Ba₂Ag₅BiSe₂S₄ in #12; DFT-r2SCAN; average electronic part of the relative permittivity: 8.081; static refractive index n(0) averaged over directions: 2.843
ScGa₂ in #11; r²SCAN+D3(BJ); average volume per atom: 18 Å^3/atom [experimental value: ScGa2 (Imma): volume 18.06 Å³/atom (diffraction)]